First-principles data

According to r²SCAN, ordered Mg0.5Zn0.5O (#8) has a unit-cell parameter a of 5.636 Å, a lattice parameter b of 9.759 Å and a c of 5.162 Å.

At the rVV10 level, a neutral As-on-In antisite (next to 1 As and 5 Br) in a sheet of As3Bi2Br3In2 (20 atoms per supercell) (remark: doubtful) shows an ionization potential of 5.54 eV.

At the rev-vdW-DF2 level, the (010) BiPbRh surface (#46) (film thickness 13.4 Å) (remark: doubtful: it includes the strain energy of another functional's geometry) shows a surface formation energy of 0.59 J/m².

At the PBEsol level, TaNb3N4 (Imm2) shows a volume per atom of 10.4 Å3/atom.

According to SCAN, Cu substituting for Ge in MoGeSi (I4mm) (20% Cu) has a density of states N(E) averaged over approximately EF ± 0.4 eV of 0.414 states/eV per atom.

At the PBEsol level, a neutral Se interstitial in Cd3Hg3Se5Te (P3m1) (36-atom cell, from the pure elements) shows an energy of formation of 1.11 eV.

According to SevenNet-0+D3(BJ) (machine-learned potential), AgCuIn2S4 (#40) has a bulk modulus of 58 GPa.

According to PBE+D3(BJ), SbNbS4 (P2/m) has a bulk modulus of 39 GPa.

At the PET-OMat-S (machine-learned potential) level, a neutral Zr-on-Ni antisite in C16 Zr2Ni (I4/mcm) (24-atom cell, Ni-rich) shows an energy of formation of 2.56 eV.

At the PBE+D3(BJ) level, the (110) cubic CdSe surface (#216) (film thickness 12.9 Å) shows an ionization potential of 5.64 eV. When CdSe (wurtzite, P63mc) is measured, the ionisation energy is 6.62 eV ((110) face, photothreshold).

At the PBE level, ordered Na2Mo0.5W0.5O4 (#216) shows a mass per unit volume of 4.226 g/cm^3, a ⟨dNN⟩ of 1.972 Å, a unit-cell parameter a of 9.227 Å, an average nearest-neighbor distance around Mo (CN = 4) of 1.785 Å and an average nearest-neighbor distance around W (CN = 4) of 1.796 Å.

According to PBE, AlVO4 (I-4m2) has a unit-cell parameter a of 3.710 Å, a c of 9.175 Å, a mass per unit volume of 3.733 g/cm^3, a ⟨dNN⟩ of 1.888 Å and a shortest interatomic distance d_min of 1.884 Å.

At the SevenNet-0 (machine-learned potential) level, BaCu2O2 (#141) shows a volume per atom of 17.0 Å3/atom. As measured, it has a volume of 16.48 Å³/atom (diffraction).

According to LDA, a (100) film of CaPd2As2 (about 9 Å thick (on the ordered crystal's own axes)) has a vacuum work function of 4.41 eV.

At the PBE+D3(BJ) level, Br2ClGe3I6Rb3 (#8) shows a hole effective mass (harmonic mean over directions) of 0.078 m₀.

According to MS2, ordered Cs0.5Rb0.5O (#44) has an electron effective mass m* of 0.62 m₀.

At the PBE level, the (100) surface of MgPbO2 (P4/nmm) (9.6 Å film) shows an ionization potential of 4.97 eV.

According to vdW-DF-cx, hcp Hf (P63/mmc) has a density of states N(E) averaged over approximately EF ± 0.4 eV of 0.874 states/eV per atom.

At the PBE level, GeSiO4 (P21) shows a volume per atom of 15.4 Å3/atom.

According to r²SCAN, the (10-10) surface of TiO (P-62m) (11.4 Å film) has a density of states N(E) averaged over approximately EF ± 0.2 eV of 0.479 states/eV per atom.

At the PBE+D3(BJ) level, NbWTe4 (Pmn21) shows an E_form of -0.27 eV per atom.

According to PBE+D3(BJ), a sheet of Bi2Sb4Se6Te3 (#12) (1-layer) has an E_form of -0.16 eV per atom.

At the PBE level, the neutral Te vacancy (site 4 of 4) in ordered Mg0.4Zn0.6Se0.2Te0.8 (#8) (30-atom cell, μi = μi(pure element)) shows an energy of formation of 3.07 eV.

According to PBE, the neutral Ta vacancy in C2TaTi (#123) (32 atoms per supercell) has a density of states N(E) averaged over approximately EF ± 0.4 eV of 0.271 states/eV per atom.